First-principles data

r2SCAN+rVV10 predicts that monoclinic MnFeTe4 (C2/m) has an atomic volume of 25.5 Å³/atom.

r²SCAN gives orthorhombic NaScZrO4 (Pmc21) an atomic volume of 12.2 Å³/atom.

r²SCAN gives monoclinic Mn2Cu5Au5 (C2/m) an atomic volume of 14.7 Å³/atom.

r2SCAN+U gives MnTi3V2(PO4)6 (R3) an atomic volume of 12.3 Å³/atom.

r2SCAN+rVV10 gives monoclinic Cs2PS4 (P21/m) an atomic volume of 35.0 Å³/atom.

r2SCAN+rVV10 gives tetragonal Rb3SF (P4/mbm) an atomic volume of 29.2 Å³/atom.

r²SCAN gives tetragonal RhPd2In3 (P4/mmm) an atomic volume of 17.1 Å³/atom.

r²SCAN gives Zr2IrAu (Amm2) an atomic volume of 19.4 Å³/atom.

r²SCAN predicts that Ga2O(PO4) (P-1) has an atomic volume of 10.6 Å³/atom.

r²SCAN predicts that PuCoGa (P-62m) has an atomic volume of 17.3 Å³/atom.

r2SCAN+rVV10 gives monoclinic C4H9B5La2O15 (Cc) an atomic volume of 9.8 Å³/atom. Experiment gives it a volume of 10.03 Å³/atom (293 K, diffraction).

r²SCAN gives monoclinic Mg2GaAs (Cm) an atomic volume of 21.7 Å³/atom.

r²SCAN gives orthorhombic Ca8In2Al (Immm) an atomic volume of 32.6 Å³/atom.

r2SCAN+rVV10 gives monoclinic Ba2CePaS6 (P21/c) an atomic volume of 28.7 Å³/atom.

r2SCAN+rVV10 predicts that AuSnTe3 (P-1) has an atomic volume of 32.4 Å³/atom.

r2SCAN+rVV10 predicts that orthorhombic SrCaCdBiAs (Cmc21) has an atomic volume of 29.2 Å³/atom.

r²SCAN gives tetragonal LaMg2Ir2 (I4/mmm) an atomic volume of 20.7 Å³/atom.

r²SCAN predicts that orthorhombic YCr2Fe10 (Immm) has an atomic volume of 13.3 Å³/atom.

r²SCAN gives Ta3VMo4 (P4/mmm) an atomic volume of 16.1 Å³/atom.

r²SCAN gives triclinic Rb2SbO(OH)5 (P-1) an atomic volume of 11.9 Å³/atom.

r²SCAN predicts that hexagonal SrCu3Ga2 (P6/mmm) has an atomic volume of 17.0 Å³/atom.

r2SCAN+rVV10 gives monoclinic Tl4OBr2 (P21/m) an atomic volume of 29.6 Å³/atom.

r²SCAN predicts that orthorhombic CrRh5Pt6 (Immm) has an atomic volume of 14.5 Å³/atom.

r²SCAN gives tetragonal La5Ir2Cu (I4/mcm) an atomic volume of 27.8 Å³/atom.

r²SCAN gives monoclinic Sc5HfC4 (C2/m) an atomic volume of 15.5 Å³/atom.

r2SCAN+rVV10 gives monoclinic Pd2IrSe6 (C2/m) an atomic volume of 19.9 Å³/atom.

r²SCAN predicts that Sr2Mg3Au6 (R-3c) has an atomic volume of 22.1 Å³/atom.

r²SCAN gives cubic NaOsF6 (Fm-3m) an atomic volume of 17.9 Å³/atom.

r²SCAN gives cubic NbCoRuZn (F-43m) an atomic volume of 13.7 Å³/atom.

r²SCAN gives Pt2Cu3Ga (Pmm2) an atomic volume of 13.3 Å³/atom.

r2SCAN+U gives Sr3NpO6 (R-3) an atomic volume of 17.4 Å³/atom.

r²SCAN predicts that monoclinic Mg2CuGe (P21/m) has an atomic volume of 17.2 Å³/atom.